compound; symmetry; case; functional; remark; average volume per atom [Å^3/atom]; experiment
monoclinic AlTa2W8; C2/m; -; HISS; -; 16.0; -
monoclinic SnHfO4; Cc; -; LDA+U; doubtful: it relaxed to a cell whose proportions differ from the given one's by over 8%; 24.3; -
monoclinic Rb3TaSeTe3; Cm; Cm ordering, 53% unlike pairs; GGA-PBEsol; -; 40.0; -
tetragonal FePt2Ag; P4/mmm; -; DFT-LDA; -; 14.1; -
CuSnO2; Imma; -; rVV10; not the ground state; 17.6; -
tetragonal TaNbNi; P4/nmm; -; LAK; -; 16.2; -
C6H3Br3; C2/c; -; PET-OMAD-S+D3(BJ) (machine-learned potential); -; 15.1; -
orthorhombic TiPtAu7; Imm2; -; GGA-PBEsol; doubtful: it relaxed to a cell whose proportions differ from the given one's by over 8%; 16.6; -
Cs4RbKBi2; P-62m; -; HSE; -; 55.4; -
monoclinic Cd2Hg2S3Se; Pm; -; GGA-PBEsol; -; 25.9; -
orthorhombic MgPbS2; Pmc2_1; -; GGA-PBEsol; -; 26.7; -
tetragonal SrHfO3; I4/mcm; -; MACE-MPA-0 (machine-learned potential); -; 13.9; -
monoclinic AuSn4InSb4; P2; uniaxially strained by -0.5% along [001]; GGA-PBEsol; -; 26.4; -
cubic FeAl12; Im-3; -; SevenNet-l3i5 (machine-learned potential); -; 16.0; -
Na3PuO4; Fmmm; +3.6% biaxial strain in the (001) plane; GGA-PBEsol; -; 13.7; unstrained Na3PuO4 (Fmmm): volume = 13.32 Å³/atom (298 K, diffraction)
monoclinic Na3Mn2BiO6; C2; +0.75% biaxial strain parallel to (001); MACE-MPA-0 (machine-learned potential); -; 13.1; -
trigonal CaK2Se2; P-3m1; -; r²SCAN; -; 31.6; -
orthorhombic PbSiO3; Pmmn; -; r2SCAN+rVV10; -; 13.8; PbSiO3 (P2/c): volume = 14.79 Å³/atom (diffraction)
tetragonal MgLi2PbS4; I-42m; -; HSE; -; 22.6; -
monoclinic Ta8NbV5; Pm; uniaxially strained by -2% along [100]; MACE-MPA-0 (machine-learned potential); -; 16.5; -
elpasolite Rb2KYF6; Fm-3m; -; HSE; -; 20.7; -
rhombohedral Ir4Fe; R-3m; -; MACE-MPA-0 (machine-learned potential); -; 14.0; -
triclinic CdSnGePAs; P1; -; DFT-LDA; -; 22.9; -
tetragonal Mn2Fe3Ni5; P4/mmm; -; MEAM (force field); -; 11.6; -